cubic MoMnBa2O6 (Fm-3m), +4.5% biaxial strain in the (001) plane by PBE+U → maximum atom-resolved spin moment 4.421 μB [lab value: unstrained MoMnBa2O6 (cubic rock-salt-ordered double perovskite, Fm-3m): ordered moment 4.04 μB (powder, for Mn, neutron diffraction)]
hexagonal CuRb4PBr3 (P-6m2), at 2 GPa by DFT-HSE06 (remark: doubtful: the k-mesh, or the interpolation on it, may be too coarse) → maximum atom-resolved spin moment 0.000 μB
monoclinic Mn2Ti7Ag2O19 (C2/m) by DFT-r2SCAN → maximum atom-resolved spin moment 3.050 μB
orthorhombic SnVO4 (Pnc2) by DFT-PBE → maximum atom-resolved spin moment 0.982 μB
tetragonal NbFeBa2O6 (P4/mmm), +3.6% uniaxial strain along [001] by HSE03 (remark: not the ground state) → maximum atom-resolved spin moment 4.223 μB
Rb2Fe3Ge5O14 (P-1) by DFT-r2SCAN → maximum atom-resolved spin moment 3.690 μB
GeTi2VO8 (Cmm2), on the lattice of HfTi2VO8 by revPBE → maximum atom-resolved spin moment 0.913 μB
orthorhombic VCrO4 (Cmcm), -1.5% uniaxial strain along [001], other dimensions held by PW91 → maximum atom-resolved spin moment 2.899 μB [lab value: unstrained VCrO4 (VCrO4 type, Cmcm): ordered moment 2.1 μB (for Cr, neutron diffraction)]
Zn2V2CrO8 (Cmce) by DFT-r2SCAN → maximum atom-resolved spin moment 3.050 μB
RbNiCl3 (P63/mmc), -3% biaxial strain in the (0001) plane by DFT-PBEsol → maximum atom-resolved spin moment 1.407 μB, strain energy E_s 7.629 meV atom⁻¹, average in-plane normal stress (+ tensile, − compressive) -1.699 GPa [lab value: unstrained RbNiCl3 (P63/mmc): ordered moment 1.6 μB (for Ni, extrapolated to 0 K)]
MnZrO3 (R-3) by DFT-PBEsol → maximum atom-resolved spin moment 4.378 μB
triclinic Hf2Cu2MnF14 (P1) by DFT-r2SCAN → maximum atom-resolved spin moment 4.540 μB
orthorhombic Co2ScRbF10 (Pmma) by DFT-r2SCAN → maximum atom-resolved spin moment 3.170 μB
tetragonal Fe2Sr2OS2F2 (I4/mmm), spins alternating (101) planes by DFT-PBEsol → maximum atom-resolved spin moment 3.104 μB [lab value: Fe2Sr2OS2F2 (I4/mmm): ordered moment 3.3 μB (for Fe, 12 K, neutron powder diffraction)]
tetragonal NiRh5Ti4 (P4/mmm) by optB88-vdW (remark: doubtful) → maximum atom-resolved spin moment 0.001 μB
orthorhombic VNCl (Cmmm), at 6 GPa by HSEsol → maximum atom-resolved spin moment 1.109 μB
H2FeO2, atomically thin sheet, -1% biaxial strain in its plane by DFT-HSE06 → maximum atom-resolved spin moment 3.501 μB
tetragonal PdIrMn2 (P4/mmm) by DFT-PBE → maximum atom-resolved spin moment 3.290 μB
monoclinic NiSrSe2O6 (C2/c) by DFT-r2SCAN → maximum atom-resolved spin moment 1.650 μB
rhombohedral VCo3CaO8 (R-3m) by PBE+U → maximum atom-resolved spin moment 0.000 μB
monoclinic V3TiO8 (C2/m), +1.5% shear strain between [100] and [010] by HSE03 → maximum atom-resolved spin moment 0.823 μB
Zr5CoSb3 (P63/mcm) by DFT-PBE → maximum atom-resolved spin moment 0.000 μB
Gd5Ru3Al2 (I213) by PBE+U → maximum atom-resolved spin moment 6.950 μB
SrGeCrNbO6 (F-43m), on the lattice of SrSnCrNbO6 by PBE+U → maximum atom-resolved spin moment 2.797 μB